First-principles data

With r2SCAN, we obtain for In2Ga3As4Sb [I-4m2] (under uniaxial strain of +2% in the [100] direction) a cell parameter along the c axis of 29.52 Å, a calculated density of 5.404 g/cm3, a mean nearest-neighbor separation of 2.552 Å, a minimum distance from Ga to its nearest neighbors of 2.493 Å, a d_max from Ga to its first coordination shell of 2.519 Å and an average Poisson strain of -0.469 %.
Calculations on Nb7Sn [I4/mmm] (-1.2% (110) biaxial strain) with r2SCAN yield a mean density of states in a window of roughly ±0.2 eV centred on EF of 1.139 states/eV per atom, an E_strained − E_unstrained of 3.729 meV atom⁻¹ and a ⟨σ∥⟩ (tension positive) of -2.529 GPa.
Calculations on ordered Si0.5Sn0.5 [P3m1] with HSE06 yield a Debye temperature (elastic) of 338.5 K.
Calculations on β-MoGe2 [I4/mmm] with PBEsol yield an E_form of -0.2 eV/atom.
When unstrained GeSe (Pnma) is measured, the smallest direct gap is 1.15 eV (single crystal, room-temperature absorption). With HSE06, we obtain for orthorhombic germanium(II) selenide (under uniaxial strain of -0.75% in the [010] direction) a calculated direct gap Eg,dir of 1.343 eV.
As measured, unstrained KCu4S3 (P4/mmm) has a band gap of 0 eV (metallic, no gap). With HSE06, we obtain for KCu4S3 [P4/mmm] ((001) plane strained biaxially by +2%, remaining dimensions unchanged) a calculated energy gap of 0.0 eV.
With r2SCAN+D3(BJ), we obtain for TeSe2 [P21] a calculated energy gap of 1.0 eV.
With SevenNet-0 (machine-learned potential), we obtain for Mo2WPd3AlGe2 [Pm] (remark: without LO-TO splitting) a highest phonon wavenumber at q = 0 (without LO–TO splitting) of 358 cm-1.
With SevenNet-0+D3(BJ) (machine-learned potential), we obtain for InAl4N2P3 [R3m] an E_form of -0.5 eV/atom.
Calculations on Ag3HfF7 [Cm] with HSE06 yield a calculated direct gap Eg,dir of 3.350 eV.
With PBEsol, we obtain for La3Au3Bi2AsH3 [R3] (remark: without LO-TO splitting) a highest phonon wavenumber at q = 0 (without LO–TO splitting) of 1359 cm-1.
With LAK, we obtain for Mg2Lu2Pt3 [R-3m] a calculated energy gap of 0.0 eV.
In experiments on TaAl3 (I4/mmm), the formation enthalpy is -26.1 kcal/mol (298 K). With r2SCAN+SOC, we obtain for tantalum trialuminide (TaAl3) [Fm-3m] an E_form of 0.2 eV/atom.
Calculations on MnCoGa [I4mm] with PBEsol+SOC yield a net magnetic moment μ of 1.4 μ_B/atom.
Calculations on C6H8Cl2N2Ni [P2/c] with r2SCAN+rVV10 yield a V/N of 11 Å³ per atom.
Calculations on Co3Pt5 [Pmm2] with EAM (force field) yield a bulk elastic modulus of 203 GPa.